## alpha-PbO2-type GeO<sub>2</sub>
PBE results
lowest Γ-point phonon frequency excluding acoustic modes (imaginary reported as negative): 176.9 cm⁻¹
orientationally averaged electronic relative permittivity ε<sub>r</sub>,∞: 4.720
isotropically averaged refractive index n(λ → ∞): 2.173
experiment: GeO2 (P42/mnm): electronic permittivity = 4.1 (in the basal plane); GeO2 (amorphous): refractive index = 1.6

## hcp Co in No. 194, under an applied pressure of 6 GPa
vdW-DF-cx results
electronic density of states near the Fermi level (within about 0.2 eV): 0.861 states/eV per atom
average electron speed at the Fermi level: 3.383 10⁵ m/s
spin polarization P close to the Fermi level: -54.80 %
maximum site-projected spin moment: 1.541 Bohr magnetons
experiment: Co (P63/mmc) at ambient pressure: ordered moment = 1.71 μB (powder, for Co)

## NiRu in P4/mmm
PBEsol results
elastic stiffness coefficient c<sub>13</sub>: 228.3 GPa
elastic stiffness coefficient c<sub>33</sub>: 369.9 GPa
elastic stiffness coefficient c<sub>44</sub>: 195.8 GPa
ν<sub>VRH</sub>: 0.300
polycrystalline longitudinal elastic wave velocity v<sub>l</sub>: 6.446 km s⁻¹
aggregate shear-wave velocity V<sub>S</sub>: 3.446 km s⁻¹

## MgZn3O4 in Cm, +1.5% biaxial strain in the (001) plane
PW91 results
harmonic mean of the directional hole effective masses: 0.619 m₀
E<sub>strained</sub> − E<sub>unstrained</sub>: 2.974 meV atom⁻¹
average in-plane stress (σ<sub>xx</sub> + σ<sub>yy</sub>)/2 (tensile > 0): 2.486 GPa

## Mg5Zn3S4Se4 in Cm
PET-MAD-S 1.6 (machine-learned potential) results
G<sub>Hill</sub>: 22.76 GPa
Hill-averaged Young's modulus: 60.20 GPa
ν<sub>VRH</sub>: 0.322
polycrystalline longitudinal elastic wave velocity v<sub>l</sub>: 5.042 km s⁻¹
aggregate shear-wave velocity V<sub>S</sub>: 2.582 km s⁻¹
Θ<sub>D</sub> (elastic): 302.1 K

## SnGeSi<sub>6</sub> in No. 8, ordering with Cm symmetry, 67% of pairs unlike
MS2 results
remark: doubtful: it includes the strain energy of another functional's geometry
ΔE relative to the P-42m configuration: -6.480 meV atom⁻¹

## ZrTa in No. 65
PBEsol results
lowest Γ-point phonon frequency excluding acoustic modes (imaginary reported as negative): 26.89 cm⁻¹

## fcc Ag
LAK results
remark: doubtful
electronic density of states near the Fermi level (within about 0.2 eV): 0.273 states/eV per atom

## GdNb<sub>6</sub>PbSn<sub>4</sub> in No. 166
PBE+U results
a-axis length: 5.850 angstrom
c lattice constant: 52.19 angstrom

## Sn<sub>2</sub>TiS<sub>5</sub>Se in No. 156
LDA results
remark: doubtful: it includes the strain energy of another functional's geometry
ΔH<sub>f</sub>: -0.75 eV per atom

## NbTa<sub>2</sub>O<sub>6</sub> in No. 164, +2.4% (0001) biaxial strain
PBE results
lowest Γ-point phonon frequency excluding acoustic modes (imaginary reported as negative): -124.5 cm⁻¹

## Mo4SSeTe6 in Pm
rev-vdW-DF2 results
remark: doubtful
harmonic mean of the directional hole effective masses: 2.123 m₀